Calculated properties

## AuTe2Cl [Cmcm]
GGA-PBE results
lattice parameter a: 4.116 angstrom
b-axis lattice constant: 12.54 angstrom
lattice constant c: 8.774 angstrom
mass per unit volume: 7.152 g/cm^3
mean nearest-neighbor separation: 2.848 angstrom
minimum first-shell coordination distance d<sub>min</sub> of Cl: 3.242 angstrom
experiment: a = 4.02, b = 11.867, c = 8.773 Å (diffraction, on the paper's own axes)